LDA run on SnBiSbTe4, sheet (remark: doubtful: it includes the strain energy of another functional's geometry) finished: formation energy = -0.1 eV per atom
MACE-MPA-0 (machine-learned potential) run on HfTi₂BaO₆ in P4/mmm finished: lowest q = 0 optical phonon frequency ν_opt (minus sign if imaginary) = -168.4 cm⁻¹
rev-vdW-DF2 run on ordered WSe₁.₅Te₀.₅ in P3m1 finished: lattice parameter along the a axis = 3.359 angstrom, c-axis lattice parameter = 13.35 angstrom, calculated density = 9.323 g cm⁻³, average nearest-neighbor distance = 2.581 angstrom, smallest first-neighbour distance of tellurium = 2.719 angstrom, longest center-to-vertex distance in the Te coordination polyhedron = 2.719 angstrom
Vashishta (force field) run on low cristobalite (silica), +1% strain applied along the [110] axis finished: volume per atom = 14 Å^3/atom; vs observed: unstrained SiO2 (P41212): volume = 14.36 Å³/atom (301 K, diffraction)